Compound	Space group	System	measured	Theory	Remark	Result
GeSi₂N₄	Cc	+0.5% uniaxial strain along [010]	-	SevenNet-0+D3(BJ) (machine-learned potential)	-	volume 10.2 A^3/atom
NbCoPb	F-43m	+3% biaxial strain in the (110) plane	-	DFT (PBEsol)	-	density ρ 10.84 g/cm3; average nearest-neighbor distance ⟨dNN⟩ 2.565 Å; shortest Nb–neighbor distance in the first coordination shell 2.544 Å; maximum distance from Nb to its first-shell neighbors 2.687 Å; strain perpendicular to the (110) plane -2.860 %
TiO2-II	Pbcn	+1.6% uniaxial strain along [001]	-	MACE-MPA-0 (machine-learned potential)	-	lowest zone-center optical phonon frequency (negative if imaginary) 99.65 cm⁻¹
CaYAl₈ intermetallic	Cmmm	-1.2% uniaxial strain along [010]	-	DFT-LDA	-	volume 19.5 A^3/atom
orthorhombic LaTaO₄	-	+1.5% shear strain between [100] and [010]	-	r2SCAN meta-GGA	-	electron band mass 1.52 m0
NbMoSSe3	P3m1	-	-	DFT-LDA	-	N(E) within ~0.2 eV of EF 0.485 states/eV per atom
copper aluminum gallium oxide (Cu₂AlGaO₄)	Imm2	-0.5% biaxial strain in the (001) plane	-	r2SCAN+D4	-	electron band mass 0.58 m0
strontium cerium oxide (SrCeO₃)	P3m1	-	SrCeO3 (perovskite, Pnma): density 5.854 g/cm³ (from unit-cell volume)	DFT (PBE)	-	lattice constant a 3.864 Å; c-axis lattice parameter 6.088 Å; density ρ 5.817 g/cm3; average nearest-neighbor distance ⟨dNN⟩ 2.311 Å
Cd₅Se₂Te₃	I4̄m2	-	CdSe0.4Te0.6 (alloy): band gap 1.32 eV (minimum of gap versus composition)	r2SCAN+rVV10	-	theoretical bandgap 0.95 eV
magnesium zirconium titanium sulfide (Mg₂ZrTiS₆)	R3	-2% uniaxial strain along [11-20]	-	DFT (PBE)	-	lattice constant a 6.360 Å; c-axis lattice parameter 17.56 Å; density ρ 3.121 g/cm3; average nearest-neighbor distance ⟨dNN⟩ 2.466 Å; shortest Ti–neighbor distance in the first coordination shell 2.384 Å; maximum distance from Ti to its first-shell neighbors 2.516 Å
In₂Al₃P₂As₃	Cm	+2.4% uniaxial strain along [001]	-	HSE06@PBE	-	theoretical smallest direct gap 1.579 eV
CoCu2Al	P4mm	-	-	EAM (force field)	doubtful: it relaxed to a cell whose proportions differ from the given one's by over 8%; without LO-TO splitting	top zone-centre optical mode 284 cm⁻¹
copper scandium chloride (CuScCl₄)	P2/m	on the lattice of CuInCl4	-	PBE+D3(BJ)	doubtful	reciprocal of the direction-averaged inverse hole effective mass 2.223 m0
HfZr3O8	Pmm2	-	-	PET-OMat-S (machine-learned potential)	-	volume 11.5 A^3/atom
AlB₃N₄	Pmm2	at 4.5 GPa	-	GW (G0W0@PBE)	-	theoretical bandgap 3.83 eV
rutile SnO₂	-	-	band gap 3.5 eV (approximate)	GW (G0W0@PBE)	-	theoretical bandgap 1.91 eV
barium hydride (BaH₂)	P6₃/mmc	-	BaH2 (Pnma): volume 18.54 Å³/atom (diffraction)	MACE-MPA-0+D3(BJ) (machine-learned potential)	-	volume 16.6 A^3/atom
BaSrHfZrO₆	P2/m	at 8 GPa	-	DFT-LDA	-	electron band mass 0.48 m0
ReO3	P6322	-	ReO3 (Pm-3m): formation enthalpy -605 kJ/mol, or -1.568 eV/atom (298 K)	r2SCAN meta-GGA	-	ΔHf -1.68 eV per atom
rubidium lanthanum palladium oxide (RbLaPdO₃)	Imm2	-	-	DFT (PBEsol)	-	ΔHf -1.92 eV per atom
copper fluoride (CuF₂)	Pbca	-	CuF2 (P21/c): volume 11.57 Å³/atom (diffraction)	LDA+U	-	volume 10.0 A^3/atom
CaTl2Si2	P4mm	-1% biaxial strain in the (110) plane	-	DFT (PBE)	-	volume 29.6 A^3/atom
rock salt HfC	-	at 5 GPa	-	DFT (PBE)	-	N(E) within ~0.2 eV of EF 0.133 states/eV per atom
sodium copper rhenium oxide (NaCuRe₂O₈)	I4̄	-	-	r2SCAN meta-GGA	-	volume 14.7 A^3/atom
potassium nickel vanadium oxide (KNiVO₄)	R3̄	-	-	r2SCAN meta-GGA	-	total magnetic moment per atom 0.00 μB per atom
cesium iodide (CsI)	P6₃/mmc	at 1 GPa	CsI (Pm-3m) at ambient pressure: volume 47.62 Å³/atom (diffraction)	PET-MAD-S 1.6 (machine-learned potential)	-	volume 53.3 A^3/atom
magnesium zinc oxide (Mg₂ZnO₃)	Immm	-2% biaxial strain in the (010) plane	-	PET-MAD-S 1.6 (machine-learned potential)	-	total energy per atom referenced to zero strain 7.709 meV per atom; average of the two in-plane principal stresses (tension taken as positive) -6.905 GPa
cubic CsSnI3	Pm-3m	-	-	SevenNet-0+D3(BJ) (machine-learned potential)	-	longitudinal wave speed cL in a polycrystal 2.386 km/s; shear sound speed (polycrystalline) 1.284 km/s; Debye temperature from elastic constants 118.5 K
rock salt ScP	-	at 12 GPa	ScP (NaCl type, Fm-3m) at ambient pressure: a = 5.312 Å, density 3.365 g/cm³ (powder, x-ray density)	DFT (PBEsol)	-	lattice constant a 5.086 Å; density ρ 3.833 g/cm3; average nearest-neighbor distance ⟨dNN⟩ 2.543 Å; shortest P–neighbor distance in the first coordination shell 2.543 Å; maximum distance from P to its first-shell neighbors 2.543 Å; change in cell volume -9.120 %
α-quartz GeO₂	-	-	a = 4.972, c = 5.648 Å (quartz type), density 4.2797 g/cm³ (quartz form, X-ray)	DFT (PBEsol)	-	lattice constant a 4.988 Å; c-axis lattice parameter 5.692 Å; density ρ 4.250 g/cm3; average nearest-neighbor distance ⟨dNN⟩ 1.752 Å; shortest Ge–neighbor distance in the first coordination shell 1.752 Å; maximum distance from Ge to its first-shell neighbors 1.758 Å
cadmium zinc sulfide (CdZnS₂)	R3m	-	-	r2SCAN meta-GGA	-	theoretical smallest direct gap 1.786 eV
Sc₂F₃Cl₃	P6̄m2	-	-	PET-MAD-S 1.6 (machine-learned potential)	-	lowest zone-center optical phonon frequency (negative if imaginary) -184.2 cm⁻¹